rhombohedral Zr3Ru4In (No. 166) | r²SCAN | cell volume per atom 17.0 A^3/atom
orthorhombic Ge2Se3 (No. 62) | r2SCAN+rVV10 | cell volume per atom 23.7 A^3/atom
cubic Mo3Ir (No. 223) | r²SCAN | cell volume per atom 15.3 A^3/atom
tetragonal Cu2CdO4 (No. 141) | r2SCAN+U | cell volume per atom 12.2 A^3/atom
NaHf3N4 (Pm-3m) | r²SCAN | cell volume per atom 11.4 A^3/atom
Zn5Se4S (P3m1) | r2SCAN+rVV10 | cell volume per atom 21.8 A^3/atom
trigonal ZrSe2 (No. 164) | HSE06+D3 | cell volume per atom 23.8 A^3/atom
defect chalcopyrite CdAl2Te4 | HSEsol | cell volume per atom 31.7 A^3/atom
tetragonal SnGe2Si (No. 115) | r²SCAN | cell volume per atom 24.8 A^3/atom
rhombohedral Sc3Hf5N8 (No. 166) | r²SCAN | cell volume per atom 11.5 A^3/atom
tetragonal Cu6ZnFe2Sn3S12 (No. 82) | r²SCAN | cell volume per atom 19.8 A^3/atom
Mo9O26 (P2/c) | r2SCAN+U | cell volume per atom 14.3 A^3/atom; vs expt.: volume = 13.86 Å³/atom (diffraction)